Computed values

Formula & Symmetry & System & Theory & Remark & Result & experiment \\
\hline
BAs (boron arsenide) & P63/mmc, hexagonal & -1% biaxial strain in the (0001) plane & r2SCAN+rVV10 & - & energy relative to the unstrained cell 5.555 meV/atom; mean in-plane stress, positive in tension -4.873 GPa & - \\
Pb3Ge5S3Se5 & - & ultrathin sheet & r2SCAN+rVV10 & - & calculated smallest direct gap 1.268 eV & - \\
NbWS3Te & P3m1, trigonal & on the lattice of NbVS3Te & PBE+D3(BJ) & - & mean distance to the nearest neighbour 2.490 Å; mean distance from the W site to its 3 nearest neighbours 2.408 Å & - \\
InGa3Al2P6 & P-4m2, tetragonal & -3% biaxial strain in the (110) plane & revPBE & - & calculated smallest direct gap 1.238 eV & - \\
Sb2SeTe2 & - & ultrathin sheet, +3.6% biaxial strain in its plane & DFT-LDA & - & lowest optical phonon at the zone centre (negative if imaginary) 48.61 cm⁻¹ & - \\
PtSe2 (platinum diselenide) & - & ultrathin sheet, +1% uniaxial strain in its plane, at right angles to a shortest lattice vector & LAK & doubtful & electron effective mass 0.32 electron masses & - \\
In2GaAlP4 & Pm, monoclinic & - & DFT (PBEsol) & - & mean distance from the P site to its 4 nearest neighbours 2.452 Å & - \\
C54 titanium disilicide & Fddd, orthorhombic & -2% biaxial strain in the (001) plane & PET-OMat-S (machine-learned potential) & - & energy relative to the unstrained cell 11.12 meV/atom; mean in-plane stress, positive in tension -6.526 GPa & - \\
diamond-cubic Ge & Fd-3m & - & GFN1-xTB (tight binding) & - & volume 24 Å³ per atom & volume 22.63 Å³/atom (diffraction) \\
MgZnO2 & P-4m2, tetragonal & -0.8% biaxial strain in the (110) plane & HSE06@PBE & - & calculated band gap 3.6 eV & MgZnO2 (alloy, P63mc): band gap 4.5 eV (film) \\
Pt4Pd3NiSi8 & Pm, monoclinic & +1% biaxial strain in the (001) plane & DFT (PBEsol) & doubtful & energy relative to the unstrained cell 2.607 meV/atom & - \\
MoCu & R-3m, rhombohedral & on the lattice of NbCu & DFT (PBE) & - & density of states within about 0.2 eV of the Fermi level 0.836 states/eV per atom; mean Fermi velocity 5.201 10⁵ m/s & - \\
GeHfO3 & Pm-3m, cubic & - & SevenNet-0 (machine-learned potential) & - & formation energy -2.2 eV per atom & - \\
PbFe2HfO6 & R32, rhombohedral & on the lattice of BaFe2HfO6 & DFT (PBEsol) & doubtful & magnetic moment 0.6 μB per atom & - \\
Sc2InAl3Cd3O12 & Cm, monoclinic & - & DFT (r2SCAN) & - & volume 12 Å³ per atom & - \\
zinc-blende aluminum phosphide & - & +2.25% biaxial strain in the (001) plane, other dimensions held & DFT (r2SCAN) & without LO-TO splitting & highest zone-center phonon 416 cm⁻¹ & unstrained AlP (zincblende, F-43m): zone-centre TO phonon 54.5 meV, or 440 cm⁻¹ \\
InAlN2 & P3m1, trigonal & +1% biaxial strain in the (0001) plane, other dimensions held & DFT (PBEsol) & without LO-TO splitting & highest zone-center phonon 690 cm⁻¹ & - \\
diamond (carbon) & - & -3% biaxial strain in the (001) plane & DFT (PBE) & - & volume 5 Å³ per atom & unstrained C (Fd-3m): volume 5.67 Å³/atom (323 K, diffraction) \\
α-Ti & P63/mmc & - & DFT (PBEsol) & - & density of states within about 0.2 eV of the Fermi level 1.101 states/eV per atom; mean Fermi velocity 2.701 10⁵ m/s & - \\
W3MoS2Se6 & Pm, monoclinic & - & HSE06@PBE & - & calculated band gap 1.3 eV & - \\
In2TeS & R-3m & - & DFT (r2SCAN) & - & lattice constant a 4.216 Å; lattice constant c 20.41 Å; density 6.171 g/cm³; mean distance to the nearest neighbour 2.924 Å & - \\
Ti8CN3 & C222 & - & DFT (PBEsol) & - & density of states within about 0.4 eV of the Fermi level 0.509 states/eV per atom & - \\
Cd2SeTe & P3m1, trigonal & +1.6% biaxial strain in the (0001) plane & PET-OMAD-S+D3(BJ) (machine-learned potential) & - & energy relative to the unstrained cell 3.639 meV/atom; mean in-plane stress, positive in tension 1.197 GPa & - \\
ilmenite-type SnMnO3 & - & - & r2SCAN+rVV10 & - & calculated band gap 0.7 eV & - \\
Cd3ZnSe2Te2 & P3m1, trigonal & - & DFT (PBE) & - & formation energy -0.5 eV per atom & - \\
Ga4TeSe2S & Cm, monoclinic & - & DFT (PBE) & - & mean distance from the Ga site to its first shell of neighbours 3.301 Å & - \\
InScZnO4 & R3m, rhombohedral & +3% uniaxial strain along [1-100] & DFT (PBEsol) & - & electron effective mass 0.25 electron masses & - \\
SrSnO2S & P4/mmm, tetragonal & at 3 GPa & DFT (PBEsol) & - & lattice constant a 4.074 Å; lattice constant c 4.957 Å; density 5.458 g/cm³; mean distance to the nearest neighbour 2.294 Å & - \\
nickeline (nickel arsenide) & - & started as P63/mmc & DFT (r2SCAN) & - & volume 14 Å³ per atom & volume 14.07 Å³/atom (diffraction) \\
WSSe & - & sheet & PBE0@PBE & - & calculated smallest direct gap 2.907 eV & - \\
Ba3ZrTi2O9 & Pmm2, orthorhombic & at 4 GPa & DFT (PBE) & doubtful & hole mass (harmonic mean over directions) 1.273 m_e & - \\
PdFe & P-6m2, hexagonal & - & DFT (PBEsol) & - & mean Fermi velocity 3.441 10⁵ m/s; spin polarisation near the Fermi level -68.27 %; largest spin moment on one atom 2.823 μB & PdFe (CuAuI type, P4/mmm): ordered moment 2.85 μB (for Fe) \\